We ran PET-OMat-S (machine-learned potential) on Ga₄AsN₃ in P4̄3m, cubic and found that its volume per atom is 14.4 Å3/atom.

We ran MACE-MPA-0 (machine-learned potential) on Hf₂Sn in I4/mmm, tetragonal and found that its volume per atom is 21.6 Å3/atom.

When unstrained SnS (Pnma) is measured, the volume is 24.31 Å³/atom (diffraction). We ran HSE06 hybrid DFT on alpha-stannous sulfide (+3% biaxial strain in the (001) plane) and found that its volume per atom is 25.9 Å3/atom.

When CoNiB₂ in Amm2, orthorhombic is calculated with BEEF-vdW, the volume per atom is 8.0 Å3/atom.

When Hf₂Mn₃Ga in R3̄m, rhombohedral (+1% biaxial strain in the (0001) plane) is calculated with HISS, the volume per atom is 14.8 Å3/atom.

When InAl₃P₂Sb₂ in Cm, monoclinic (-2% biaxial strain in the (001) plane) is calculated with SevenNet-0 (machine-learned potential), the volume per atom is 25.9 Å3/atom.

We ran DFT-LDA on Zr₂PtS₆ in P3̄m1, trigonal (+3% uniaxial strain along [1-100]) and found that its volume per atom is 20.0 Å3/atom.

We ran DFT (PBEsol) on Sc₆Cu₄AlIn in I4/mmm, tetragonal and found that its volume per atom is 17.8 Å3/atom.

When ZrCoNi₄ in F4̄3m, cubic (at 2.5 GPa) is calculated with HSE12s (remark: doubtful: the run may have ended in a false, metastable or unconverged electronic or spin state), the volume per atom is 12.6 Å3/atom.

When LiY2AuO2Te2 in P-4m2 (+0.8% uniaxial strain along [100]) is calculated with SCAN, the volume per atom is 19.5 Å3/atom.

When Al4PAs2Sb in R3m (at 3 GPa) is calculated with GFN1-xTB (tight binding), the volume per atom is 21.5 Å3/atom.

When BeHg2Se3 in Cmc21 is calculated with HSE06 hybrid DFT, the volume per atom is 24.4 Å3/atom.